Simulation summary

Measurements on AgIn5Se8 (P-42m) find a volume of 27.86 Å³/atom (diffraction). With PBEsol, we obtain for AgIn5Se8 (space group P-42m) an average volume per atom of 28 A^3/atom.
Calculations on ScAlO2Cl2 (space group Pmm2) with HSE06+D3 yield an average volume per atom of 17 A^3/atom.
Experiment gives unstrained Ga2O3 (C2/m) a volume of 10.44 Å³/atom (273 K, diffraction). With PBEsol, we obtain for β-gallia (space group C2/m) (under uniaxial strain of -1.6% in the [100] direction) an average volume per atom of 11 A^3/atom.
Calculations on Mg$_2$STe$_6$Zn$_5$ (space group R3m) with PBEsol yield an average volume per atom of 28 A^3/atom.
Calculations on Ga$_2$MgSrZn (space group I$\bar{4}$m2) with r2SCAN yield an average volume per atom of 22 A^3/atom.
Calculations on Cs2CuAuCl6 (space group I4/mmm) with HSE06 yield an average volume per atom of 31 A^3/atom.
With WC, we obtain for AsIn$_4$PSb$_2$ (space group P$\bar{4}$m2) an average volume per atom of 30 A^3/atom.
With PET-OMat-S (machine-learned potential), we obtain for AlBN$_2$ (space group Pmn2$_1$) an average volume per atom of 8 A^3/atom.
With r2SCAN, we obtain for Ta3Cr (space group P4/mmm) (-1% biaxial strain in the (100) plane) an average volume per atom of 16 A^3/atom.
With PET-OMat-S (machine-learned potential), we obtain for As$_2$Ca$_3$Sr (space group Immm) an average volume per atom of 29 A^3/atom.
Calculations on Ba3La4O9 (space group R-3) with PBEsol yield an average volume per atom of 19 A^3/atom.
Calculations on F$_6$HgLiRb (space group P312) with LDA+U yield an average volume per atom of 16 A^3/atom.
With PBEsol, we obtain for IrNiSi$_3$W (space group Pmm2) an average volume per atom of 15 A^3/atom.
Calculations on Ca$_2$IO$_6$Tl (space group R3) with HSE06 yield an average volume per atom of 16 A^3/atom.
Calculations on CrIr$_6$Mo$_2$Zn$_3$ (space group Cmmm) with PBEsol yield an average volume per atom of 14 A^3/atom.
Calculations on Ba2AuIn3 (space group Cm) (at 2 GPa) with PET-OMat-S (machine-learned potential) yield an average volume per atom of 30 A^3/atom.
Calculations on Ag$_2$ScZn (space group Fm$\bar{3}$m) with r2SCAN+D3(BJ)-ATM+SOC yield an average volume per atom of 17 A^3/atom.
With PBEsol, we obtain for Al$_3$Cu$_3$S$_5$Se (space group P31m) an average volume per atom of 19 A^3/atom.
When CaNb2O6 (Pbcn) is measured, the volume is 12.41 Å³/atom (diffraction). Calculations on calcium metaniobate (CaNb$_2$O$_6$) (space group C2/m) with vdW-DF-C09 yield an average volume per atom of 14 A^3/atom.
With PET-MAD-S 1.6 (machine-learned potential), we obtain for GaNaS$_2$ (space group I$\bar{4}$2d) an average volume per atom of 23 A^3/atom.
Calculations on CSn$_2$ (space group I$\bar{4}$m2) with HSE06 yield an average volume per atom of 22 A^3/atom.
With PBEsol, we obtain for Mg$_2$S$_2$Se$_3$TeZn$_4$ (space group C2) an average volume per atom of 23 A^3/atom.
Calculations on La$_2$P (space group I4$_1$/amd) with GAM yield an average volume per atom of 35 A^3/atom.
Calculations on AsBiCa$_2$Cs$_2$ (space group P4mm) with PBEsol yield an average volume per atom of 40 A^3/atom.